Calculated properties

With PBEsol, we obtain for Mo2W2TaSi10 (I4/mmm, #139) a DOS within ~0.4 eV of EF of 0.174 states/eV per atom, a shear modulus (VRH average) of 182.6 GPa, a modulus of elasticity (Hill average) of 428.6 GPa, a second-order elastic constant C11 of 383.1 GPa, a second-order elastic constant C12 of 145.0 GPa and a second-order elastic constant C13 of 100.5 GPa.
Calculations on Ga substituting for Si in beta-ZrSi (Cmcm) (1 in 12) with r2SCAN yield a DOS within ~0.4 eV of EF of 0.302 states/eV per atom.
Calculations on a neutral Bi-site vacancy (next to 3 Al and 1 Ga) in Bi2AlGa (R3m, #160) (28-atom simulation cell) with HSE12s yield a DOS within ~0.4 eV of EF of 0.324 states/eV per atom.
Calculations on Br incorporated on the Te sublattice (7-fold site) in Sc7Si2Te2 (Imm2, #44) (substituted fraction x = 1/6) with OFR2 yield a DOS within ~0.4 eV of EF of 0.959 states/eV per atom.
With r2SCAN, we obtain for Al substituting for In (next to 6 Au and 4 Cu) in Au3CuIn2 (P4mm) (1 in 8) a DOS within ~0.4 eV of EF of 0.318 states/eV per atom.
With HSE03, we obtain for Ru incorporated on the Os sublattice in OsPuB4 (Cmmm, #65) (substituted fraction x = 1/4) (remark: not the ground state) a DOS within ~0.4 eV of EF of 0.149 states/eV per atom, a spin polarization near the Fermi level of 27.29 %, a M_tot per cell of 20.01 Bohr magnetons and a maximum local spin moment of 4.411 Bohr magnetons.
Calculations on a neutral Ca-site vacancy (site 2 of 2) in BiCa2Sb (R3m, #160) (32-atom simulation cell) with HSE12s yield a DOS within ~0.4 eV of EF of 0.204 states/eV per atom.
Calculations on Pd substituting for Au (next to 10 Au and 2 Cr) in CrAu8 (I4/mmm) (1 in 24) with r²SCAN+rVV10 yield a DOS within ~0.4 eV of EF of 0.335 states/eV per atom, a spin polarization near the Fermi level of 10.61 % and a maximum local spin moment of 3.981 Bohr magnetons.
Calculations on a neutral Hf-site vacancy (6-fold site) in Hf3B2Bi (P63/mmc, #194) (36-atom simulation cell) with r2SCAN yield a DOS within ~0.4 eV of EF of 0.436 states/eV per atom.
Calculations on a neutral In-site vacancy in Al2InY5 (Fmmm, #69) (32-atom simulation cell) with HSEsol yield a DOS within ~0.4 eV of EF of 0.733 states/eV per atom.
Calculations on Al incorporated on the Mg sublattice (13-fold site) in Sn2CoMg6 (P-62m, #189) (substituted fraction x = 1/18) with r²SCAN+rVV10 yield a DOS within ~0.4 eV of EF of 0.399 states/eV per atom.
With PBEsol, we obtain for a neutral Zn-on-Pd antisite in FeRhPdZn (F-43m) (32-atom cell) a DOS within ~0.4 eV of EF of 0.747 states/eV per atom, a spin polarization near the Fermi level of -66.13 %, a M_tot per cell of 30.32 Bohr magnetons and a maximum local spin moment of 3.185 Bohr magnetons.
Calculations on D03 Fe3Ge with r2SCAN yield a DOS within ~0.4 eV of EF of 0.785 states/eV per atom, a spin polarization near the Fermi level of -51.36 % and a maximum local spin moment of 2.659 Bohr magnetons. When Fe3Ge (Pm-3m) is measured, the ordered moment is 2.2 μB (for Fe, magnetization and Mossbauer spectroscopy).
Calculations on a neutral Ge vacancy (site 3 of 4) in SnSi5C2Ge4 (P3m1) (36-atom cell) with HSE06 yield a DOS within ~0.4 eV of EF of 0.165 states/eV per atom.
With PBEsol, we obtain for a neutral Ni-site vacancy in NiCeB4 (I4/mmm, #139) (24-atom simulation cell) a DOS within ~0.4 eV of EF of 0.815 states/eV per atom.
Calculations on a neutral Si-site vacancy (site 2 of 7) in Si7C4Ge3 (P1, #1) (28-atom simulation cell) with HSE06 yield a DOS within ~0.4 eV of EF of 0.156 states/eV per atom.